Calculated properties

With optB86b-vdW, we obtain for La₅Si₃ (lanthanum silicide) (I4/mcm, #140) a lattice constant a of 7.974 Å and a lattice constant c of 13.692 Å. In the lab, La5Si3 (I4/mcm) shows a = 7.976, c = 14.107 Å (diffraction).
Calculations on half-Heusler SnPtTi (F4̄3m, #216) with MS2 yield a lattice constant a of 6.160 Å. Experiment gives SnPtTi (F-43m) a = 6.16 Å (diffraction).
Calculations on rock-salt ScN with MS2 yield a lattice constant a of 4.494 Å. In experiments on it, a = 4.501 Å (rock-salt, relaxed).
With B3LYP, we obtain for half-Heusler NiYSb a lattice constant a of 6.410 Å. As measured, NiYSb (F-43m) has a = 6.312 Å (diffraction).
Calculations on B2 ScPt (Pm-3m) with vdW-DF3-opt2 yield a lattice constant a of 3.275 Å. Experimentally, it has a = 3.27 Å (CsCl type).
Calculations on hcp Dy (P63/mmc) with PBE yield a lattice constant a of 3.619 Å and a lattice constant c of 5.631 Å. Experiment gives it a = 3.59, c = 5.65 Å (hcp, 298 K).
Calculations on Pb₃B₃O₁₀N (Pnma, #62) with LAK yield a lattice constant a of 10.434 Å, a lattice constant b of 8.027 Å and a lattice constant c of 11.338 Å. Measurements on it find a = 10.348, b = 7.891, c = 11.212 Å (293 K, diffraction, on the paper's own axes).
With r2SCAN, we obtain for GdRh₂Si₂ (gadolinium rhodium silicide) (I4/mmm, #139) a lattice constant a of 4.051 Å and a lattice constant c of 10.015 Å. In the lab, GdRh2Si2 (I4/mmm) shows a = 4.042, c = 9.986 Å (ThCr2Si2-type tetragonal, powder X-ray diffraction).
With r2SCAN, we obtain for antifluorite PbMg₂ a lattice constant a of 6.833 Å. In experiments on it, a = 6.836 Å (300 K).
Calculations on UAl3 (Pm-3m) with PBE0 yield a lattice constant a of 4.288 Å. As measured, it has a = 4.266 Å (AuCu3 type, made by interdiffusion of Al into U).
Calculations on rhombohedral B₄C with r²SCAN+D4 yield a lattice constant a of 5.620 Å and a lattice constant c of 12.048 Å. As measured, B4C (R-3m) has a = 5.6, c = 12.07 Å.
Calculations on ErBiW₂O₉ (erbium bismuth tungsten oxide) (Pnma, #62) with r²SCAN+D3 yield a lattice constant a of 31.749 Å, a lattice constant b of 5.608 Å and a lattice constant c of 3.925 Å. As measured, it has a = 32.112, b = 5.64, c = 3.958 Å (293 K, diffraction, on the paper's own axes).
Calculations on γ-Ge₃N₄ with r²SCANh yield a lattice constant a of 8.184 Å. When Ge3N4 (Fd-3m) is measured, a = 8.213 Å (powder, X-ray diffraction).
Calculations on the Gd-Pd compound GdPd₃ (Pm3̄m, #221) with LAK yield a lattice constant a of 4.219 Å. In experiments on it, a = 4.085 Å (304 K, X-ray diffraction).
With revPBE+D3, we obtain for orthorhombic PdS₂ a lattice constant a of 5.604 Å, a lattice constant b of 5.637 Å and a lattice constant c of 6.460 Å. As measured, PdS2 (Pbca) has a = 5.46, b = 5.541, c = 7.531 Å (diffraction, on the paper's own axes).
With rVV10, we obtain for the Th-Rh compound Th₇Rh₃ (P6₃mc, #186) a lattice constant a of 10.166 Å and a lattice constant c of 6.385 Å. Experimentally, it has a = 10.031, c = 6.287 Å (D102).
With PBEsol, we obtain for the Y-Sn compound Y₅Sn₃ (P6₃/mcm, #193) a lattice constant a of 8.868 Å and a lattice constant c of 6.477 Å. In the lab, it shows a = 8.902, c = 6.536 Å (hexagonal, hP16).
Calculations on Bi₂I₄O₁₃ (P2₁2₁2₁, #19) with optB88-vdW yield a lattice constant a of 5.701 Å, a lattice constant b of 12.406 Å and a lattice constant c of 16.978 Å. Experimentally, Bi2I4O13 (P212121) has a = 5.683, b = 12.394, c = 16.849 Å (163 K, diffraction, on the paper's own axes).
With PBE+D3, we obtain for B19 TiPd (Pmma) a lattice constant a of 4.531 Å, a lattice constant b of 2.755 Å and a lattice constant c of 4.827 Å. Experiment gives it a = 4.55 Å (powder, X-ray diffraction, on the paper's own axes).
With BLYP, we obtain for chalcopyrite MgSiP2 (I-42d) a lattice constant a of 5.768 Å and a lattice constant c of 10.546 Å. As measured, it has a = 5.718 Å (chalcopyrite, 298 K).
With HSEsol, we obtain for orthorhombic PbCsBr₃ (Pnma, #62) a lattice constant a of 8.385 Å, a lattice constant b of 11.639 Å and a lattice constant c of 8.011 Å. Measurements on it find a = 5.874 Å (perovskite, on the paper's own axes).
With r2SCAN, we obtain for fluorite-type LuH₂ a lattice constant a of 4.993 Å. As measured, LuH2 (Fm-3m) has a = 5.032 Å (cubic fluorite, powder XRD).
Calculations on 1T-CrTe₂ (P3̄m1, #164) with revPBE+D3 (remark: D3 may have made this false) yield a lattice constant a of 3.708 Å and a lattice constant c of 5.837 Å. In experiments on CrTe2 (P-3m1), a = 3.79, c = 6.1 Å (1T, quoted from earlier experiment).
Calculations on K3SmGa3B12S12I (P6322) with revPBE+D3 yield a lattice constant a of 12.712 Å and a lattice constant c of 9.262 Å. In experiments on it, a = 12.921, c = 9.318 Å (293 K, diffraction).
Calculations on tetragonal KN₃ (I4/mcm, #140) with r²SCAN0 yield a lattice constant a of 6.079 Å and a lattice constant c of 7.007 Å. When KN3 (I4/mcm) is measured, a = 6.09, c = 7.056 Å (tetragonal, 298 K).
Calculations on Heusler Ni2TiGa (Fm-3m) with r²SCAN0 yield a lattice constant a of 5.805 Å. When it is measured, a = 5.88 Å (diffraction).
With vdW-DF-cx, we obtain for Ga₂Na₂GeS₆ (Fdd2, #43) a lattice constant a of 12.625 Å, a lattice constant b of 22.423 Å and a lattice constant c of 7.286 Å. Measurements on Ga2Na2GeS6 (Fdd2) find a = 12.405, b = 22.73, c = 7.274 Å (single crystal, 293 K, single-crystal X-ray diffraction, on the paper's own axes).
Calculations on TlTaS₃ (thallium tantalum sulfide) (Pnma, #62) with MS2 yield a lattice constant a of 9.311 Å, a lattice constant b of 3.493 Å and a lattice constant c of 14.352 Å. When it is measured, a = 9.228, b = 3.503, c = 14.209 Å (diffraction, on the paper's own axes).
With LDA, we obtain for PrLuSe3 (Cmcm) a lattice constant a of 3.954 Å, a lattice constant b of 12.774 Å and a lattice constant c of 9.771 Å. As measured, it has a = 4.005, b = 12.996, c = 9.865 Å (193 K, diffraction, on the paper's own axes).
With rev-vdW-DF2, we obtain for K4Nb2S11 (Pca21) a lattice constant a of 13.134 Å, a lattice constant b of 7.413 Å and a lattice constant c of 17.849 Å. Experiment gives it a = 13.107, b = 7.471, c = 17.966 Å (293 K, diffraction, on the paper's own axes).
With revPBE, we obtain for orthorhombic OsB₂ (Pmmn, #59) a lattice constant a of 2.896 Å, a lattice constant b of 4.711 Å and a lattice constant c of 4.102 Å. When OsB2 (Pmmn) is measured, a = 2.873 Å (powder XRD, on the paper's own axes).
With r²SCAN+rVV10, we obtain for CdI2-type GeI₂ a lattice constant a of 4.223 Å and a lattice constant c of 6.895 Å. In the lab, it shows a = 4.249 Å (CdI2 type).